Simulation summary

the tetragonal Mo₅GeB₂(0 0 1) surface (I4/mcm) was studied in RPBE, where its Ead of O using RPBE equals -1.48 eV, its Ead of C using RPBE equals 0.52 eV and its ΔE_C* − ΔE_O* (RPBE) equals 2.00 eV. Within DFT-r2SCAN, rhombohedral Mg₂NiIrO₆ (R3) is found to have a net magnetization of 0.1 μ_B/atom. Within the study of adsorption in HSE06 (starting from r2SCAN's structures), the (110) surface of LiAlTe2 (I-42d) is found to have a ΔE_H* (HSE06) of 0.78 eV. Within DFT-r2SCAN, the tetragonal CaGeN(2 1 0) surface (P4/nmm) is found to have an E_vac − EF of 3.0 eV. the tetragonal Ni₅Si₂(1 1 2) surface (P4/mmm) was studied in RPBE, where its Ead of H using RPBE equals -0.78 eV, its adsorption energy of OH calculated with the RPBE functional equals -0.27 eV and its E_ads(H) − E_ads(OH) (RPBE) equals -0.51 eV. The (201) surface of Ag2CdGeTe2Se2 (C2) was studied in r2SCAN+rVV10, where its surface energy σ equals 0.4 J m-2. Within G0W0 with spin-orbit coupling, rhombohedral zinc indium sulfide (R3m) is found to have a calculated band gap of 1.4 eV. In experiments on it, the band gap is 2.86 eV (single crystal, optical absorption at room temperature). Within DFT-r2SCAN, Y6CoBi2 (P-62m) (no spin) is found to have a shear elastic modulus of 28.9 GPa and a Young modulus of 74.7 GPa. trigonal MgCd₇O₈ (P3m1) was studied in DFT-r2SCAN, where its density equals 6.24 g/cm^3, its decomposition energy (negative if stable) equals 88 meV/atom and its E_coh equals 3.36 eV/atom. Within r2SCAN+rVV10, the monoclinic LiAl₂Te₃I(2 0 1) surface (Cm) is found to have a surface energy σ of 0.4 J m-2. rhombohedral KBiSe₂ (R-3m) was studied in DFT-r2SCAN, where its net magnetization equals 0.0 μ_B/atom. Ruddlesden–Popper Ba₃Zr₂O₇ was studied in DFT-r2SCAN, where its volume equals 16 Å³ per atom.